DFT results

Q: What does RPBE give for wurtzite GaAs (P63mc) (+0.75% biaxial strain in the (0001) plane)?
A: The energy difference ΔE with respect to the unstrained lattice is 0.968 meV atom⁻¹ and the mean in-plane stress (negative in compression) is 0.984 GPa.

Q: What does DFT-PBE give for PtNiGe2 (Pmc21) (-1% uniaxial strain along [100])?
A: The N(E) within ~0.2 eV of E<sub>F</sub> is 0.286 states/eV per atom, the energy difference ΔE with respect to the unstrained lattice is 0.706 meV atom⁻¹ and the applied uniaxial stress (σ > 0 for tension) is -1.247 GPa.

Task: estimate the DFT-PBEsol result for RuCu2Al6 (I4/mmm).
Answer: volume per atom 16.1 Å^3/atom

Q: What does DFT-r2SCAN give for Sr<sub>2</sub>ZrSnO<sub>6</sub> (No. 124) (remark: doubtful)?
A: The hole effective mass (harmonic mean over directions) is 2.279 m₀.

Task: estimate the DFT (LDA) result for ordered CdS<sub>0.5</sub>Se<sub>0.5</sub> (No. 166).
Answer: bulk modulus B<sub>0</sub> 81 GPa

Task: estimate the DFT-PBEsol result for BaPbHf2O6 (P4/mmm) (+1.6% biaxial strain in the (001) plane).
Answer: volume per atom 14.4 Å^3/atom

Q: What does DFT (LDA) give for ordered ZnS<sub>0.5</sub>Se<sub>0.5</sub> (No. 156) (-0.75% (0001) biaxial strain)?
A: The theoretical energy band gap is 1.49 eV.

Q: What does DFT (LDA) give for V<sub>2</sub>CoNiSi<sub>2</sub> (No. 160)?
A: The N(E) within ~0.2 eV of E<sub>F</sub> is 1.066 states/eV per atom and the largest atomic spin magnetic moment is 0.000 μ_B.

Task: estimate the PBE+D3(BJ) result for PdAsSe (No. 71) (P = 20 GPa).
Answer: volume per atom 15.6 Å^3/atom
When PdAsSe (P213) at ambient pressure is measured, the volume is 18.87 Å³/atom (diffraction).

Q: What does DFT-PBE give for LiFeO2 (P63mc) (+0.75% biaxial strain in the (0001) plane) (remark: not the ground state)?
A: The DOS spin polarization near E<sub>F</sub> is 10.51 %, the largest atomic spin magnetic moment is 3.883 μ_B, the energy difference ΔE with respect to the unstrained lattice is 0.661 meV atom⁻¹ and the mean in-plane stress (negative in compression) is 2.045 GPa.
In experiments on unstrained LiFeO2 (tetragonal, I41/amd), the ordered moment is 4.5 μB (for Fe, 77 K).

Task: estimate the PBE+D3 result for ordered AlSb<sub>0.25</sub>As<sub>0.75</sub> (No. 215).
Answer: elastic stiffness coefficient c<sub>44</sub> 48.85 GPa, ν (Hill average) 0.253, empirical Vickers hardness estimate 5.738 GPa, longitudinal sound velocity v<sub>l</sub> (polycrystalline) 5.501 km/s, aggregate shear-wave velocity V<sub>S</sub> 3.162 km/s and Debye temperature from elastic wave velocities 358.4 K

Q: What does DFT-PBEsol give for Ir<sub>3</sub>Co<sub>7</sub> (No. 156) (+1% biaxial (0001) strain at constant perpendicular cell length)?
A: The magnetic moment is 1.15 Bohr magnetons per atom.

Task: estimate the DFT-r2SCAN result for PbSrZr2O6 (P4/mmm).
Answer: volume per atom 14.4 Å^3/atom

Task: estimate the DFT-r2SCAN result for wurtzite CdSe.
Answer: hole effective mass (harmonic mean over directions) 0.273 m₀
Experiment gives it a hole mass of 0.6 m_e.

Task: estimate the PBE0@PBE result for Sr3Si2As4 (C2/c).
Answer: theoretical energy band gap 2.22 eV

Q: What does DFT-PBEsol give for BaCuAlH<sub>6</sub> (No. 216)?
A: The volume per atom is 11.4 Å^3/atom.

Q: What does DFT-r2SCAN give for Cd<sub>3</sub>Hg<sub>3</sub>S<sub>5</sub>Se (No. 156) (-3% (0001) biaxial strain)?
A: The a-axis length is 4.087 angstrom, the unit-cell edge length c is 21.18 angstrom, the ρ is 6.386 g/cc, the average nearest-neighbour interatomic distance is 2.541 angstrom, the shortest bond length from S to its first coordination sphere is 2.525 angstrom and the longest S–X distance (X = first-shell neighbor) is 2.554 angstrom.

Task: estimate the r2SCAN+rVV10 result for TaWMo2Se8 (Cm) (+0.75% uniaxial strain along [001]) (remark: doubtful).
Answer: N(E) within ~0.4 eV of E<sub>F</sub> 0.254 states/eV per atom

Q: What does DFT-PBE give for K<sub>4</sub>CoBi<sub>2</sub> (No. 20)?
A: The a-axis length is 6.178 angstrom, the cell parameter along the b axis is 10.61 angstrom and the unit-cell edge length c is 17.34 angstrom.

Q: What does DFT-PBEsol give for InGaO<sub>3</sub> (No. 8) (+3.6% biaxial (001) strain at constant perpendicular cell length)?
A: The average nearest-neighbour interatomic distance is 1.967 angstrom, the shortest bond length from In to its first coordination sphere is 2.023 angstrom and the longest In–X distance (X = first-shell neighbor) is 2.260 angstrom.

Q: What does DFT-r2SCAN give for Cs2Zn3ZrF12 (R-3m) (+1.2% biaxial strain in the (0001) plane)?
A: The theoretical energy band gap is 4.35 eV.

Task: estimate the DFT-PBEsol result for Au4Pb2P3Sb (Cm) (-1% uniaxial strain along [100]).
Answer: longest Au–X distance (X = first-shell neighbor) 2.899 angstrom and mean lateral strain ε<sub>lat</sub> 0.348 %

Task: estimate the DFT (LDA) result for Sc<sub>6</sub>BiSb (No. 187).
Answer: N(E) within ~0.2 eV of E<sub>F</sub> 1.438 states/eV per atom

Q: What does DFT-HSE06 give for MgTiO<sub>3</sub> perovskite (No. 62)?
A: The theoretical energy band gap is 3.96 eV.
In experiments on MgTiO3 (R-3), the band gap is 3.7 eV (298 K).

Task: estimate the DFT-PBE result for ordered Ga<sub>0.875</sub>Al<sub>0.125</sub>As (No. 8) (+2% (100) biaxial strain).
Answer: a-axis length 14.04 angstrom, cell parameter along the b axis 8.314 angstrom, unit-cell edge length c 7.200 angstrom, ρ 4.687 g/cc, average nearest-neighbour interatomic distance 2.498 angstrom and shortest bond length from Ga to its first coordination sphere 2.499 angstrom

Task: estimate the DFT-PBEsol result for HfNbC<sub>2</sub> (No. 123).
Answer: softest optical mode frequency at q = 0 (negative if unstable) 192.8 cm⁻¹

Task: estimate the DFT-r2SCAN result for CsPbIBr<sub>2</sub> (No. 123).
Answer: ρ 4.624 g/cc, average nearest-neighbour interatomic distance 3.262 angstrom, a-axis length 5.948 angstrom, unit-cell edge length c 6.362 angstrom and ⟨d<sub>NN</sub>⟩ (Br site, 2-fold coordination) 2.974 angstrom

Q: What does DFT-PBEsol give for CrAl<sub>3</sub> (No. 221) (remark: without LO-TO splitting)?
A: The highest optical phonon frequency at Γ is 366 cm⁻¹.

Q: What does MACE-MPA-0 (machine-learned potential) give for SnTiSi2O8 (Pmmm)?
A: The Hill shear modulus is 121.9 GPa and the Hill Young's modulus E<sub>H</sub> is 307.4 GPa.

Task: estimate the DFT-PBE result for Mg<sub>14</sub>SiBi (No. 38) (-0.75% (001) biaxial strain).
Answer: volume per atom 22.5 Å^3/atom

Task: estimate the PET-OMat-S (machine-learned potential) result for PtAgCu<sub>3</sub> (No. 8).
Answer: bulk modulus B<sub>0</sub> 144 GPa

Task: estimate the TASK result for TiGeO4 (Pnc2) (on the lattice of SnGeO4).
Answer: theoretical direct gap E<sub>g</sub>,dir 3.166 eV